| formula | symmetry | case | theory | theoretical E_g (direct) [eV] | expt. |
|---|---|---|---|---|---|
| HfO4Ti | Pc, no. 7 | - | GW (G0W0 from PBE) | 4.903 | - |
| C5GeSi4 | R3m, no. 160 | - | GFN1-xTB (tight binding) | 3.393 | - |
| K2NbO6Ta | Amm2, no. 38 | - | DFT-LDA | 2.078 | - |
| BiHf2LiO6 | P4/mmm, no. 123 | - | GGA-PBE | 2.473 | - |
| Bi2LaLi3 | P-3m1, no. 164 | under biaxial strain of -1% in the (0001) plane | r2SCAN0 | 1.853 | - |
| cubic BaTiO3 | Pm-3m | +2.25% shear strain between [110] and [001] | GW (G0W0 from PBE) | 3.044 | unstrained BaTiO3 (Pm-3m): band gap 3.41 eV (thermal gap from high-temperature equilibrium conductivity (above 600 C), conductivity minimum vs PO2) |
| diamond cubic Si | Fd-3m | - | HSE06 hybrid DFT | 3.318 | smallest direct gap 3.3 eV (298 K) |
| NaLiS2 | P3m1 | - | GGA-PBEsol | 1.157 | - |
| Ge2Se3Sn | Cm, no. 8 | (001) biaxial strain, ε_∥ = +1.6%, ε_⊥ = 0 | GGA-PBE | 0.381 | - |
| HfO8SiSn2 | Pmmm, no. 47 | - | HSE06@PBE | 3.548 | - |
| CdO4Zn3 | Pm, no. 6 | - | GGA-PBE | 0.315 | CdO4Zn3 (alloy, P63mc): band gap 2.46 eV (film, near-band-edge luminescence) |
| KLaO6Zr2 | I-42m, no. 121 | - | HSE06 hybrid DFT | 5.449 | - |